First-principles data

When GaTh2 (I4/mcm) is measured, the volume is 27.75 Å³/atom (diffraction). According to PBEsol, GaTh2 (I4/mcm) has a volume per atom of 26.5 Å³/atom.
According to Stillinger-Weber (force field), ZnHg4SeTe4 (R3m) has a volume per atom of 31.4 Å³/atom.
At the MACE-MPA-0 (machine-learned potential) level, RuIr3Si8 (Cmmm) shows a volume per atom of 15.6 Å³/atom.
According to PBEsol, InNi2YLu (Amm2) has a volume per atom of 19.1 Å³/atom.
In experiments on Na2RbBO3 (Pmmn), the volume is 13.81 Å³/atom (diffraction). At the PBE level, Na2RbBO3 (Pmmn) shows a volume per atom of 14.3 Å³/atom.
According to SevenNet-l3i5 (machine-learned potential), Al3CuNi (P3m1) has a volume per atom of 14.3 Å³/atom.
According to SCAN, SiGe2C5 (I-42m) has a volume per atom of 9.8 Å³/atom.
Measurements on ZrO2 (Pca21) find a volume of 11.28 Å³/atom (diffraction). According to PBEsol, ZrO2 (Pca21) has a volume per atom of 11.2 Å³/atom.
At the PBE+D3(BJ) level, Zn2SnSiN4 (Pc) shows a volume per atom of 12.0 Å³/atom.
At the GFN1-xTB (tight binding) level, Ga6P3SbAs2 (Pm) shows a volume per atom of 23.9 Å³/atom.
At the LDA level, ZrHfCl8 (P2) shows a volume per atom of 24.5 Å³/atom.
According to PBEsol, Pb3ZrTi2O9 (Pm) has a volume per atom of 13.2 Å³/atom.
At the PBEsol level, NiPtSi2 (Pmn2_1) shows a volume per atom of 13.4 Å³/atom.
According to PBE+D4, GaAlIn3Sb5 (Cm) has a volume per atom of 32.6 Å³/atom.
According to EAM (force field), AuMo (R-3m) has a volume per atom of 16.6 Å³/atom.
According to PET-OMAD-S (machine-learned potential), AlGa2InAs4 (R3m) has a volume per atom of 24.1 Å³/atom.
At the PBEsol level, ZnCdF4 (Cmmm) shows a volume per atom of 13.4 Å³/atom.
According to PET-OMAD-S (machine-learned potential), delafossite CoPtO2 has a volume per atom of 10.1 Å³/atom.
At the PBEsol level, NbFeCoSi (F-43m) shows a volume per atom of 12.3 Å³/atom.
In the lab, PdTe2 (P-3m1) shows a volume of 23.90 Å³/atom (113 K, diffraction). According to PBEsol, CdI2-type PdTe2 has a volume per atom of 23.9 Å³/atom.
At the PET-OMat-S (machine-learned potential) level, ZrCoP2 (P4/nmm) shows a volume per atom of 14.4 Å³/atom.
According to PBEsol, SrCd2PSb (P3m1) has a volume per atom of 26.4 Å³/atom.
At the PET-OMAD-S (machine-learned potential) level, TaZrTi2Ge4Si4 (C222) shows a volume per atom of 15.4 Å³/atom.
At the PET-MAD-S 1.6 (machine-learned potential) level, TaNbSe8 (P422) shows a volume per atom of 23.0 Å³/atom.
At the r²SCAN level, CSi4 (C2/m) shows a volume per atom of 15.8 Å³/atom.
According to MEAM (force field), Cu5Co (P2/m) has a volume per atom of 11.8 Å³/atom.
According to PET-MAD-S 1.6 (machine-learned potential), SnGeSi (C2/m) has a volume per atom of 25.5 Å³/atom.
When AsI3 (R-3) is measured, the volume is 40.19 Å³/atom (diffraction). At the LDA level, AsI3 (R-3) shows a volume per atom of 35.1 Å³/atom.
At the PET-MAD-S 1.6 (machine-learned potential) level, GaAlNP (P3m1) shows a volume per atom of 15.5 Å³/atom.
In the lab, GeS (Pnma) shows a volume of 20.48 Å³/atom (diffraction). According to MACE-MPA-0 (machine-learned potential), GeS (R3m) has a volume per atom of 21.0 Å³/atom.
At the r²SCAN level, ScBN2 (Pmc21) shows a volume per atom of 9.7 Å³/atom.
At the r²SCAN level, NbHfCP (P4/mmm) shows a volume per atom of 14.5 Å³/atom.